DFT results

Compound & Space group & System & Functional & Average volume per atom [Å^3/atom] & experiment \\
\hline
Ru2PtNiSi4 & Amm2, no. 38 & - & DFT (PBEsol) & 12.9 & - \\
Pt3SSe5 & P31m & - & r²SCAN+D3(BJ) & 20.7 & - \\
Ti2NbMo5 & I4/mmm, no. 139 & - & DFT (PBEsol) & 15.5 & - \\
HP1-SiS2 & P21/c, no. 14 & - & r²SCAN+D3(BJ) & 22.7 & SiS2 (I-42d): volume 21.34 Å³/atom (diffraction) \\
MgBeMn2Te4 & Cm & - & DFT (PBEsol) & 28.1 & - \\
CrBiSe2 & R-3m, no. 166 & - & r2SCAN meta-GGA & 24.8 & - \\
FeCo2Ga & Fm-3m & at 6 GPa & DFT (PBEsol) & 10.9 & FeCo2Ga (Fm-3m) at ambient pressure: volume 11.80 Å³/atom (diffraction) \\
C4H6N4O3S2 & P-1, no. 2 & pressurized to 1 GPa & rVV10 & 10.0 & C4H6N4O3S2 (P-1) at ambient pressure: volume 10.81 Å³/atom (100 K, diffraction) \\
211 MAX phase Ta2AlC & - & - & HSE06 hybrid DFT & 14.2 & - \\
La3NdTe4Cl4 & Fmm2, no. 42 & - & DFT (PBEsol) & 27.1 & - \\
Ag2AuCu5 & Amm2, no. 38 & pressurized to 15 GPa & PET-OMat-S (machine-learned potential) & 12.8 & - \\
1T-TaS2 & P-3m1, no. 164 & - & HSE06+D3(BJ) & 18.0 & TaS2 (Fmm2): volume 35.06 Å³/atom (diffraction) \\